{"formula": "orthorhombic Mg₂ZnO₃(001) slab", "sg": "Immm", "case": "9.0 Å thick", "xc": "DFT (PBEsol)", "electron affinity [eV]": 3.0}
{"formula": "trigonal Mg₂H₂O₃", "sg": "P3̄m1", "case": "nanosheet, 1 monolayer", "xc": "PBE+D3(BJ)", "electron affinity [eV]": 1.1}
{"formula": "rhombohedral PbSnSTe(112̄0) slab", "sg": "R3m", "case": "4.3 Å thick", "xc": "DFT-LDA", "electron affinity [eV]": 3.8}
{"formula": "NaLiMgC2O6", "sg": "R3", "xc": "DFT (PBE)", "enthalpy of formation [eV/atom]": -1.9}
{"formula": "monoclinic Nb₂O₅ (niobium pentoxide)", "sg": "P2₁/m", "case": "nanosheet, 2-layer slab", "xc": "DFT (PBE)", "average electron effective mass [mₑ]": 0.71}
{"formula": "NaCl (sodium chloride)", "case": "(110) surface, 5.9 Å thick", "xc": "DFT (PBEsol)", "electron affinity [eV]": 2.0, "measured": "NaCl (rock salt, Fm-3m): electron affinity = 0.5 eV (single crystal, from lowering of Na work function at Na colloids in NaCl, photoconductivity versus photoemission threshold)"}
{"formula": "1T-PtSe2", "sg": "P-3m1", "case": "sheet, 2 layers", "xc": "LDA (VWN)", "calculated electronic band gap [eV]": 0.2, "measured": "PtSe2 (layered 1T, P-3m1): band gap = 1.8 eV (monolayer, scanning tunneling spectroscopy)"}
{"formula": "trigonal W₂MoVS₈", "sg": "P3m1", "xc": "r²SCAN+rVV10", "electronic density of states near the Fermi level (within about 0.4 eV) [states/eV per atom]": 0.102, "spin polarization near EF [%]": -39.65, "largest single-site spin moment (m_max) [μ_B]": 0.963}
{"formula": "SnO", "sg": "Pmn21", "case": "sheet, 2 layers", "xc": "PBE+D3(BJ)", "E_vac − E_VBM [eV]": 5.1, "measured": "SnO (P4/nmm): ionisation energy = 4.65 eV (film, p-type, measured in air, photoelectron spectroscopy in air)"}
{"formula": "Ge (germanium)", "case": "(001) surface, H-capped slab of thickness 10.0 Å", "xc": "rSCAN", "E_vac − E_VBM [eV]": 4.9}
{"formula": "monoclinic Te₂Se(100) slab", "sg": "C2", "case": "7.2 Å thick", "xc": "LDA+SOC", "remark": "doubtful: it includes the strain energy of another functional's geometry", "surface formation energy [J m⁻²]": 0.3}
{"formula": "GaP (gallium phosphide)", "case": "Si_Ga, 25% Si-doped", "xc": "hybrid DFT (HSE06)", "remark": "doubtful", "total spin magnetic moment of the cell [μ_B]": 0.114, "largest single-site spin moment (m_max) [μ_B]": 0.020}